How well do first-principles methods describe Cr2GaC MAX phase?

### Lattice constant a
| source | value | notes |
|---|---|---|
| DFT (r2SCAN) | 2.847 Å | calculated |
| DFT (PBEsol) | 2.831 Å | calculated |
| experiment | 2.88 Å | - |

### Density
| source | value | notes |
|---|---|---|
| DFT (PBEsol) | 7.17 g/cm³ | calculated |
| DFT (r2SCAN) | 7.049 g/cm³ | calculated |
| DFT-LDA | 7.37 g/cm³ | calculated |
| experiment | 6.81 g/cm³ | theoretical density from lattice parameters |

### Lattice constant c
| source | value | notes |
|---|---|---|
| DFT (PBEsol) | 12.38 Å | calculated |
| DFT (r2SCAN) | 12.4 Å | calculated |
| experiment | 12.61 Å | - |
| experiment | 12.651 Å | Cr2AlC type |

### Band gap
| source | value | notes |
|---|---|---|
| MS1 | 0.00 eV | calculated |
| optPBE-vdW | 0.00 eV | calculated |
| DFT (PBEsol) | 0.00 eV | calculated |
| PBEsol+DMFT | 0.00 eV | calculated |
| LAK | 0.00 eV | calculated |
| BLYP | 0.00 eV | calculated |
| DFT (PBE) | 0.00 eV | calculated |
| DFT (r2SCAN) | 0.00 eV | calculated |
| DFT-LDA | 0.00 eV | calculated |
| PW91 | 0.00 eV | calculated |
| revTPSS | 0.00 eV | calculated |
| hybrid DFT (HSE06) | 0.00 eV | calculated |
| optB88-vdW | 0.00 eV | calculated |
| WC | 0.00 eV | calculated |
| experiment | 0 eV | Cr2AlC type, a metal, no gap |

### Bulk modulus
| source | value | notes |
|---|---|---|
| hybrid DFT (HSE06) | 226.7 GPa | calculated |
| SevenNet-0 (machine-learned potential) | 144.8 GPa | calculated |
| DFT-LDA | 217 GPa | calculated |
| DFT (r2SCAN) | 204.8 GPa | calculated |
| DFT (PBEsol) | 191 GPa | calculated |
| experiment | 188 GPa | powder, synchrotron XRD in a diamond anvil cell to 50 GPa |